Calculated properties

Cs2TlMnCl6 (Fm-3m) was studied in DFT-r2SCAN, where its DOS near E_F (about ±0.2 eV) equals 0.207 states/eV per atom, its DOS spin polarization near E_F equals 100 % and its max. atomic spin moment m_s equals 4.048 μ_B.
In the lab, Ag2HgSI2 (Cmc21) shows a = 13.844, b = 7.47, c = 7.103 Å (diffraction, on the paper's own axes). In the lab, Ag2HgSI2 (orthorhombic) shows a density of 6.35 g/cm³ (X-ray density). Within DFT-r2SCAN, Ag2HgSI2 (Cmc21) is found to have an a of 13.93 Å, a b-axis lattice constant of 7.571 Å, a c of 7.222 Å, a crystal density of 6.124 g/cm^3, an average nearest-neighbor distance of 2.588 Å and an average distance between S and its 4 nearest neighbours of 2.479 Å.